crystal & space group & system & functional & remark & result & measured \\
\hline
Bi₄O₄TeSe & Cmmm & - & SCAN & doubtful: the gap is so narrow that the bands may be inverted & CBM effective mass 0.15 m₀ & - \\
(110) zinc-blende aluminum arsenide surface & - & d_slab = 4.1 Å & HSE06@PBE & - & electron affinity 3.4 eV & AlAs (F-43m): electron affinity 3.5 eV (300 K) \\
Ba₃HfTi₂O₉ & P3̄m1 & - & SevenNet-l3i5 (machine-learned potential) & - & ΔEf -3.2 eV atom⁻¹ & - \\
(112̄0) Sn₂SiC surface & R3m & d_slab = 7.7 Å & r2SCAN & - & mean density of states in a window of roughly ±0.2 eV centred on EF 0.321 states/eV per atom & - \\
ordered SnSe₁.₂₅S₀.₇₅ & Cm & two-dimensional structure, 1-layer & PET-OMat-S+D3(BJ) (machine-learned potential) & - & cleavage energy Ecl 0.3 J/m2 & - \\
Ag₅AuInSn & I2₁2₁2₁ & - & PET-MAD-S 1.6 (machine-learned potential) & - & ΔEf 0.0 eV atom⁻¹ & - \\
(112̄0) ordered Si₀.₅Sn₀.₅ surface & P6₃mc & H-passivated thin film, t = 6.3 Å & MS2 & - & electron affinity 3.0 eV & - \\
KH & Fm-3m & (110) surface, 11.9 Å film & HSE06 & - & electron affinity 0.8 eV & - \\
TaWS4 & Cm & sheet, 3 layers & rev-vdW-DF2 & - & electron work function 5.9 eV & - \\
SnPtSSe₃ & P3m1 & Vac_{S}[0], 24-atom supercell, referenced to the pure elements & LDA & doubtful: it includes the strain energy of another functional's geometry & formation energy 1.7 eV & - \\
PbSnSeTe & R3m & - & PET-MAD-S 1.6 (machine-learned potential) & - & volume per atom 31 A^3/atom & - \\
(100) α-PbO2-type germanium dioxide surface & - & d_slab = 8.6 Å & r2SCAN & - & VBM depth below vacuum 8.8 eV & - \\
TiNbN2 & I41/amd & (001) surface, 4.3 Å film & PBEsol & - & electron work function 3.0 eV & - \\
MoSSe & - & P_{S} in a sheet, at an equibiaxial in-plane strain of +1%, 1 of every 12 replaced & PBEsol & - & unit cell dimension a 3.232 Å; thickness between the outermost atoms 3.211 Å; average distance from the dopant site to its 3 nearest neighbors 2.383 Å; per-atom area change ΔA/A0 0.000 % & - \\
GeBi2Sb2Te7 & P3m1 & As substituting for Te (site 5 of 7), 1 in 21 & PET-OMat-S (machine-learned potential) & doubtful: it includes the strain energy of another functional's geometry & ΔE_sub 0.7 eV & - \\
(112̄0) ordered AlP₀.₅As₀.₅ surface & P3m1 & d_slab = 5.9 Å & HSE06@PBE & - & calculated minimum direct band gap 2.158 eV & - \\
W₂V₂S₅Te₃ & Cm & Va_{S}[0] (site 2 of 5), 24-atom supercell, referenced to the pure elements & PBEsol & doubtful: it includes the strain energy of another functional's geometry & formation energy 3.6 eV & - \\
(112̄0) ordered Mg₀.₅Cd₀.₅Te surface & P3m1 & d_slab = 9.1 Å & PET-OMat-S+D3(BJ) (machine-learned potential) & - & surface formation energy 0.4 J/m2 & - \\
SnSi2Ge3 & P3m1 & (11-20) surface, 6.1 Å film, hydrogen-capped & PBE & - & nucleus-to-nucleus film thickness excluding hydrogen atoms 4.370 Å; shortest distance between non-H atoms 2.414 Å & - \\
Bi₃SbSeTe₅ & - & Vac_{Te}[0] (site 5 of 5) in a sheet, periodic cell with 20 atoms & r2SCAN & doubtful & electron affinity 4.5 eV & - \\
ordered Mg₀.₇₅Zn₀.₂₅O & Pm3̄m & Vac_{O}[0] (next to 4 Mg and 2 Zn), 32-atom supercell, referenced to the pure elements & PBEsol & - & formation energy 5.6 eV & - \\
2H-tungsten disulfide & - & N_{S}, 25% N doping, +3% biaxial strain in the (0001) plane & LDA & - & calculated HOMO-LUMO energy gap ΔEHL 0.000 eV & - \\
beta-gallium selenide & P6₃/mmc & two-dimensional structure, 1-layer & r2SCAN+D3(BJ) & - & VBM depth below vacuum 6.1 eV & GaSe (phase not stated): ionisation energy 5.4 eV \\
ordered PbTe₀.₅S₀.₅ & R3̄m & C_{S}, -1.5% equibiaxial strain in (0001) ∥ cubic {111}, replacing 1 in every 7 & PBEsol & doubtful: it includes the strain energy of another functional's geometry & ΔE_sub 5.5 eV & - \\
ordered In₀.₅Ga₁.₅O₃ & R3 & Si_{Ga} (site 2 of 3), 1/12 substitution & PET-OMat-S (machine-learned potential) & - & ΔE_sub -0.9 eV & - \\
beta-sodium thioantimonate & - & - & PBEsol & - & volume per atom 22 A^3/atom & Na3SbS4 (P-421c): volume 23.39 Å³/atom (diffraction) \\
Ge5SiAsP5 & - & sheet & PBE & doubtful & VBM depth below vacuum 5.7 eV & - \\
CoNi2Si6 & C2/m & neutral Co vacancy, 36-atom cell & WC & - & mean density of states in a window of roughly ±0.4 eV centred on EF 0.260 states/eV per atom & - \\
HfCoNiSi₂ & I4̄m2 & - & RPBE & - & net magnetization 0.1 μB per atom & - \\
AgTlTe & Pnma & (010) surface, 4.8 Å film & HSE06@PBE & - & calculated minimum direct band gap 1.136 eV & - \\
(100) lanthanum copper oxysulfide surface & P4/nmm & d_slab = 5.9 Å & r2SCAN & - & surface formation energy 0.9 J/m2 & - \\
rock-salt tin telluride & Fm3̄m & Br_{Te}, 1/16 substitution & PBEsol & - & ΔE_sub 0.0 eV & - \\